- In3AlN4 [P3m1]: SevenNet-l3i5+D3(BJ) (machine-learned potential) V/N 14.4 Å^3/atom
- alpha-MnSO4, ferromagnetic: DFT (PBEsol) V/N 12.0 Å^3/atom; vs observed: MnSO4 (Cmcm): volume = 12.09 Å³/atom (diffraction)
- FeCoNi [P3m1]: MEAM (force field) GH 76.33 GPa, Young's modulus (Voigt–Reuss–Hill average) 203.2 GPa, elastic stiffness coefficient c11 315.6 GPa, elastic stiffness coefficient c12 144.8 GPa, elastic stiffness coefficient c13 135.2 GPa, elastic stiffness coefficient c33 339.6 GPa; vs observed: FeCoNi (fcc, Fm-3m): shear modulus = 62.1 GPa, Young's modulus = 162.3 GPa (tensile test)
- HfSnS4 [P-4m2]: revTPSS (remark: doubtful) N(E) within ~0.2 eV of EF 0.081 states/eV per atom
- CsLiSnN2 [P-4m2], -0.5% (001) biaxial strain: DFT (PBEsol) strain energy 0.471 meV atom⁻¹, average in-plane stress (tensile positive) -0.676 GPa
- WTi3Si2Ge2 [Pmm2]: DFT (PBE) N(E) within ~0.2 eV of EF 0.511 states/eV per atom
- Hf3GeO8 [Amm2]: DFT (PBE) (remark: doubtful) mean nearest-neighbor separation 1.975 angstrom, avg. NN distance at the Ge site (4 neighbors) 1.922 angstrom
- ordered Sc0.6Ga0.4N [C2/m], -0.75% (001) biaxial strain: WC harmonic average of the effective mass of holes over crystal directions 0.468 mₑ